crystal  space group  case  theory  volume per atom [A^3/atom]  experiment
triclinic SnSiGeO$_{6}$  P1, No. 1  +0.8% biaxial strain in the (010) plane  rigid-ion Morse (force field)  16.5  -
monoclinic PdPt$_{3}$GeSi$_{3}$  Pm, No. 6  +0.8% biaxial strain in the (001) plane  GGA-PBE  15.8  -
tetragonal SnPbSeTe  P4/mmm, No. 123  at 1 GPa  DFT-LDA  28.5  -
orthorhombic Al$_{4}$TaTi  Amm2, No. 38  -  DFT-LDA  15.2  -
InGaPAs  P3m1  at 2 GPa  GGA-PBEsol  23.3  -
ideal beta-cristobalite GeO2  Fd-3m  -  GGA-PBEsol  20.9  GeO2 (P42/mnm): volume 9.23 Å³/atom (diffraction)
alpha-cristobalite SiO$_{2}$  P4$_{1}$2$_{1}$2, No. 92  at 8 GPa  r2SCAN+D4  10.9  SiO2 (P41212) at ambient pressure: volume 14.40 Å³/atom (338 K, diffraction)
rhombohedral Al$_{2}$In$_{3}$N$_{2}$P$_{3}$  R3m, No. 160  at 2.5 GPa  GGA-PBEsol  18.5  -
rhombohedral In$_{6}$AgAu  R$\bar{3}$m, No. 166  -  GGA-PBE  26.1  -
orthorhombic HfGeO$_{4}$  Cmmm, No. 65  -  GGA-PBEsol  10.9  HfGeO4 (I41/a): volume 10.34 Å³/atom (diffraction)
Ga2AlBP4  Pm  -3% biaxial strain in the (001) plane  GGA-PBEsol  17.1  -
rhombohedral CdSiN$_{2}$  R3m, No. 160  -  PET-OMat-S+D3(BJ) (machine-learned potential)  12.2  -
orthorhombic AlGaPSb  Pmm2, No. 25  -  GGA-PBE  25.3  -
rhombohedral Al$_{5}$Cu$_{5}$Ru$_{2}$  R3, No. 146  +2% biaxial strain in the (0001) plane  GGA-PBE  13.9  -
hexagonal VN  P6$_{3}$mc, No. 186  +1.5% biaxial strain in the (0001) plane  SCAN  10.7  unstrained VN (Fm-3m): volume 8.82 Å³/atom (293 K, diffraction)
tetragonal RhLaGe$_{3}$  I4mm, No. 107  -  GGA-PBEsol  19.4  -
CsLiNb2O6  R3  -  GGA-PBE  17.7  -
Co2FeAl  Cmcm  -  GGA-PBEsol  11.2  -
orthorhombic SiSe2  Ibam  +0.75% biaxial strain in the (001) plane  r2SCAN+D3(BJ)  28.4  unstrained SiSe2 (Ibam): volume 28.25 Å³/atom (diffraction)
monoclinic SnGeSi$_{2}$O$_{8}$  C2, No. 5  -3% biaxial strain in the (001) plane  r²SCAN  14.3  -
Mo3WS8  Imm2  +1% uniaxial strain along [100]  PBE+D3(BJ)  17.4  -
tetragonal PbZrSr$_{2}$O$_{6}$  P4/mmm, No. 123  -  DFT-LDA  14.3  -
PbCuO2  P4/nmm  -1.6% biaxial strain in the (001) plane  rev-vdW-DF2  15.7  -
monoclinic Ni$_{7}$CoSi$_{3}$Ge  Pm, No. 6  -1.2% uniaxial strain along [001]  GGA-PBEsol  10.7  -